Simulation summary

Formula & Space group & Case & lab value & Functional & Mean atomic volume [Å³/atom] \\
\hline
Hf3ZrO8 & I-42m & +2% uniaxial strain along [001] & - & DFT (PBEsol) & 11.1 \\
ordered In$_{0.8}$Al$_{0.2}$N & R3m, rhombohedral & - & - & DFT (r2SCAN) & 14.6 \\
orthorhombic NiGe & Pnma & - & volume = 13.40 Å³/atom (diffraction) & DFT (PBE) & 13.7 \\
Ni$_{2}$Co$_{2}$RuSi$_{10}$ & R3m, rhombohedral & - & - & PET-OMAD-S (machine-learned potential) & 13.1 \\